Formula; Symmetry; Case; experimental value; Theory; Remark; Result
AgO2Pt; No. 10; -; -; r2SCANh; -; calculated Eg (direct) 1.711 eV
CdLi4N2; No. 12; -; -; PBE0-1/3; -; "calculated Eg (direct) 3.711 eV; median optical transition energy 6.467 eV"
BaSr3Zr4O12; P-42m; -; -; DFT-HSE06; -; calculated Eg (direct) 5.153 eV
Hg3Se4Te2Zn3; No. 156; -4.5% strain along the [0001] axis, no transverse cell relaxation; -; DFT-HSE06; -; calculated Eg (direct) 0.703 eV
AgZn2GaSe4; Pm; -; -; DFT-HSE06; -; calculated Eg (direct) 0.572 eV
AsS3Sc3; No. 8; -; -; sX-LDA; -; "calculated Eg (direct) 2.498 eV; median optical transition energy 5.105 eV"
Ba3CaF8O6W2; No. 1; -; -; r2SCAN0; -; calculated Eg (direct) 6.394 eV
Cu4HfSe6Zr; No. 6; -; -; MN15; -; calculated Eg (direct) 2.690 eV
Ga3Al5Sb7As; R3m; -; -; DFT-r2SCAN; -; calculated Eg (direct) 0.517 eV
ordered Zr0.5Ti0.5S2; No. 10; ε_biax = -3% in the (100) plane; -; M08-SO; -; calculated Eg (direct) 3.241 eV
La2NaO6Ta; No. 14; ε_biax = +0.8% in the (100) plane; -; DFT-HSE06; -; calculated Eg (direct) 5.797 eV
K2O4PTl; No. 44; ε_biax = +0.75% in the (001) plane; -; HLE17; -; calculated Eg (direct) 4.902 eV
AgAs2Na5S8; No. 6; +1.5% strain applied along the [010] axis; -; DFT-HSE06; -; calculated Eg (direct) 2.949 eV
Na2SiTe4Zn; No. 82; 2 GPa; -; DFT-HSE06; doubtful: it relaxed to a cell whose proportions differ from the given one's by over 8%; "calculated Eg (direct) 2.572 eV; harmonic mean of the directional hole effective masses 0.408 m0"
C6H3F3; No. 15; 3 GPa; -; MN12-SX; -; calculated Eg (direct) 5.532 eV
Br3Cd3Sb; No. 6; -; -; DFT-HSE06; -; calculated Eg (direct) 1.384 eV
zinc-blende SiGe; F-43m; -1.2% uniaxial strain along [001]; -; DFT-r2SCAN; -; calculated Eg (direct) 2.131 eV
C10H4Br4N2; No. 9; 6 GPa; -; HISS; -; "calculated Eg (direct) 4.205 eV; harmonic mean of the directional hole effective masses 1.911 m0"
SSe2; No. 1; ε_biax = -3.6% in the (001) plane; -; HSE06+D3; -; "calculated Eg (direct) 2.342 eV; harmonic mean of the directional hole effective masses 1.109 m0; strain energy Es 3.416 meV per atom; average in-plane normal stress (+ tensile, − compressive) -0.432 GPa"
tetradymite-type Bi2Se2Te; -; ε_biax = +3% in the (11-20) plane; unstrained Bi2Se2Te (alloy, R-3m): band gap = 0.25 eV (ARPES at 10-80 K); rev-vdW-DF2; -; calculated Eg (direct) 0.546 eV
CuMgRbTe2; No. 119; +2% strain applied along the [110] axis; -; DFT-HSE06; -; "calculated Eg (direct) 2.584 eV; strain energy Es 0.826 meV per atom; uniaxial tensile stress (negative in compression) 0.481 GPa"
Ba3HfMn2O9; P-3m1; -; -; DD-r2SCANH; -; "calculated Eg (direct) 2.715 eV; largest local magnetic moment (spin contribution) 2.892 μB"
Na2PbF2I4; I4/mmm; -; -; r2SCANh; -; calculated Eg (direct) 1.062 eV
C2Ca; No. 139; -3.6% biaxial strain parallel to (110), zero out-of-plane strain; -; PBE0; -; calculated Eg (direct) 4.103 eV